At the DFT-PBEsol level, Rh$_2$In$_2$Sn (P$\bar{3}$m1) (biaxial ε$_∥$ = +3%, (0001) plane) shows a volume of 19.6 Å³/atom.

At the DFT-PBEsol level, ScLiSe$_2$ (R3m) shows a volume of 22.1 Å³/atom.

At the DFT-PBEsol level, Ge$_3$C (P3m1) (biaxial ε$_∥$ = -0.8%, (10$\bar{1}$0) plane) shows a volume of 16.8 Å³/atom.

At the SCAN level, Ti$_4$AsN$_2$S (P$\bar{6}$m2) shows a volume of 12.4 Å³/atom.

At the DFT-PBEsol level, Y$_2$Ir$_2$Cu (Immm) (uniaxial strain ∥ [010]: -3%) shows a volume of 18.9 Å³/atom.

According to DFT-r2SCAN, Ti$_2$HfC$_3$ (Immm) has a volume of 11.0 Å³/atom.

According to DFT-r2SCAN, Mg$_6$AgGa$_2$ (P$\bar{6}$2m) has a volume of 19.6 Å³/atom.

At the GFN1-xTB (tight binding) level, CuPt-ordered Ga$_2$PAs (R3m) (biaxial ε$_∥$ = -0.5%, (0001) plane) shows a volume of 23.0 Å³/atom.

According to r2SCAN+D3(BJ), Se (C2/m) has a volume of 29.0 Å³/atom. When Se (P21/c) is measured, the volume is 29.81 Å³/atom (299 K, diffraction).

According to vdW-DF-cx, Pb$_5$STe$_4$ (R3m) has a volume of 42.1 Å³/atom.

At the DFT-r2SCAN level, LiMgSb (P6$_3$mc) shows a volume of 24.3 Å³/atom.

According to DFT-PBEsol, Na$_3$TlI$_4$ (Cmmm) has a volume of 35.2 Å³/atom.

At the SevenNet-l3i5 (machine-learned potential) level, Li$_2$CdSiSe$_2$STe (Cm) (biaxial ε$_∥$ = +2.4%, (001) plane) shows a volume of 25.6 Å³/atom.

At the DFT-r2SCAN level, Sn2AlNbO6 (Pmm2) shows a volume of 12.7 Å³/atom.

At the SevenNet-l3i5 (machine-learned potential) level, Sc4N2O3 (C2/m) shows a volume of 12.6 Å³/atom.

According to DFT-PBEsol, CdZn$_3$SeS$_3$ (Amm2) has a volume of 21.3 Å³/atom.

At the DFT-HSE06 level, Pd$_5$Pb$_7$ (I4mm) shows a volume of 23.1 Å³/atom.

At the rVV10 level, TlSiTe$_3$ (P$\bar{3}$1m) shows a volume of 32.6 Å³/atom.

At the DFT-r2SCAN level, Nowotny–Juza LiZnP (biaxial ε$_∥$ = -1%, (111) plane) shows a volume of 15.2 Å³/atom. Experimentally, unstrained LiZnP (F-43m) has a volume of 16.08 Å³/atom (diffraction).

At the DFT-HSE06 level, Heusler Co2MnGa (Fm-3m) (remark: doubtful) shows a volume of 13.6 Å³/atom.

According to DFT-PBEsol, MoNb$_2$TaC$_4$ (Pmmm) has a volume of 10.8 Å³/atom.

According to N12, TiHfTaGe$_6$ (P2) (at a pressure of 4.5 GPa) has a volume of 15.4 Å³/atom.

According to rVV10, HfZrSe$_3$Te (P3m1) (uniaxial strain ∥ [1$\bar{1}$00]: -1.5%) has a volume of 27.0 Å³/atom.

At the MACE-MPA-0 (machine-learned potential) level, PtNi$_2$Pb (I$\bar{4}$m2) shows a volume of 15.2 Å³/atom.

At the B1WC level, BaAu$_2$SnTe$_2$Se$_2$ (C2) shows a volume of 30.8 Å³/atom.

At the rMS-RPBEl level, ZnHfN$_2$ (P3m1) (uniaxial strain ∥ [0001]: +1.5%) shows a volume of 12.3 Å³/atom.

At the MACE-MPA-0 (machine-learned potential) level, Nb$_3$VCN$_2$ (Immm) shows a volume of 11.7 Å³/atom.

At the TM level, ZrO$_2$ (P4$_2$/nmc) (uniaxial strain ∥ [100]: +2%) shows a volume of 11.4 Å³/atom. In experiments on unstrained ZrO2 (P42/nmc), the volume is 11.16 Å³/atom (diffraction).

According to r2SCAN+D3(BJ)+SOC, Bi$_3$SbSe$_6$ (R3m) has a volume of 28.3 Å³/atom.

At the rigid-ion Morse (force field) level, MgZn$_3$Ge$_2$O$_8$ (R$\bar{3}$m) shows a volume of 10.1 Å³/atom.

According to DFT-PBEsol, Cu2ZnSnS4 (Pmn21) has a volume of 19.4 Å³/atom. As measured, Cu2ZnSnS4 (I-4) has a volume of 20.02 Å³/atom (293 K, diffraction).

At the DFT-PBEsol level, Mg$_3$ZnO$_4$ (P3m1) (uniaxial strain ∥ [0001]: +1%) shows a volume of 11.9 Å³/atom.